DFT results

[HSE] AgCsS₃Te (P2₁/c), point defect P_S (site 3 of 3), 1 in 12: calculated widest gap in the density of states around EF = 1.247 eV, calculated gap between the highest occupied and lowest unoccupied levels = 0.981 eV, total magnetic moment per cell = 1 μB, maximum local spin moment = 0.288 μB [experiment: undoped AgCsS3Te (β-KAgTeS3 type): band gap 2.4 eV]
[DD-PBE0] Ge₂N₂O (Cm): calculated widest gap in the density of states around EF = 5.273 eV, calculated gap between the highest occupied and lowest unoccupied levels = 5.273 eV
[HSE] Ba₃Br₂Fe₂O₅ (I2₁3), point defect F_O (4-fold site), 1 in 10 (remark: not the ground state): calculated widest gap in the density of states around EF = 1.556 eV, calculated gap between the highest occupied and lowest unoccupied levels = 1.297 eV, total magnetic moment per cell = 19 μB, maximum local spin moment = 4.091 μB
[rSCAN] beryllia (P4₂/mnm), point defect Pt_Be, 1 in 32: calculated widest gap in the density of states around EF = 2.695 eV, calculated gap between the highest occupied and lowest unoccupied levels = 0.997 eV [experiment: undoped BeO (wurtzite, P63mc): band gap 10.6 eV]
[HSE] As₇B₃Ga₄ (Cm), point defect In_Ga (site 3 of 4), 1 in 12 (remark: doubtful: the cell isn't fully relaxed): calculated widest gap in the density of states around EF = 0.745 eV, calculated gap between the highest occupied and lowest unoccupied levels = 0.745 eV
[GGA-PBEsol] Au₃CsK₂Sb₂ (R3̄m), neutral point defect Vac_K, 32-atom cell: calculated widest gap in the density of states around EF = 0.540 eV, calculated gap between the highest occupied and lowest unoccupied levels = 0.000 eV
[GW (G0W0 from r²SCAN)] Bi2Al4O9 (Pbam): calculated widest gap in the density of states around EF = 4.471 eV, calculated gap between the highest occupied and lowest unoccupied levels = 4.471 eV
[HSE] scheelite-type lutetium orthovanadate, point defect Ba_Lu, 1 in 4 (remark: doubtful: a hybrid seldom loses a moment, so this one has probably kept a false state from its start): calculated widest gap in the density of states around EF = 3.854 eV, calculated gap between the highest occupied and lowest unoccupied levels = 0.000 eV, total magnetic moment per cell = 0.000 μB, maximum local spin moment = 0.002 μB [experiment: LuVO4 (I41/amd): optical gap 3.76 eV (at an unstated temperature, by optical absorption, on a single crystal)]
[r²SCANh] In₅P₃S₃ (Pm), point defect Tl_In (next to 1 P and 3 S), 1 in 15: calculated widest gap in the density of states around EF = 1.606 eV, calculated gap between the highest occupied and lowest unoccupied levels = 1.606 eV
[SCAN] Ba2SH2 (P-3m1): calculated widest gap in the density of states around EF = 2.411 eV, calculated gap between the highest occupied and lowest unoccupied levels = 2.411 eV
[N12] La3CdAlS7 (P63), neutral Li interstitial, 24-atom cell: calculated widest gap in the density of states around EF = 2.354 eV, calculated gap between the highest occupied and lowest unoccupied levels = 0.000 eV
[HSEsol] MnO₄Pd, point defect F_O (next to 2 Mn and 1 Pd) in a sheet, 1 in 24 (remark: not the ground state): calculated widest gap in the density of states around EF = 2.241 eV, calculated gap between the highest occupied and lowest unoccupied levels = 2.241 eV, total magnetic moment per cell = 17 μB, maximum local spin moment = 2.840 μB